Computed values

Q: What does WC give for HgNi$_2$Co (space group P4/mmm, no. 123)?
A: The magnetization M is 0.66 μB per atom.

Q: What does MACE-MPA-0 (machine-learned potential) give for Ni3Ag3Ga2 (space group Pmmm) (on the lattice of Ni3Cu3Ga2)?
A: The bulk elastic modulus is 304 GPa.

Task: estimate the DFT (r2SCAN) result for Al$_3$Rh$_2$Fe (space group P4/mmm, no. 123) (remark: doubtful: the average over energy may be far from the value at the Fermi level itself, and can even change the other way).
Answer: DOS near E$_F$ (about ±0.2 eV) 0.359 states/eV per atom

Task: estimate the r2SCAN+D3(BJ)-ATM result for C17H22B10 (space group P-1) (at 2 GPa).
Answer: atomic volume 8.1 Å3/atom
In experiments on C17H22B10 (P-1) at ambient pressure, the volume is 9.63 Å³/atom (293 K, diffraction).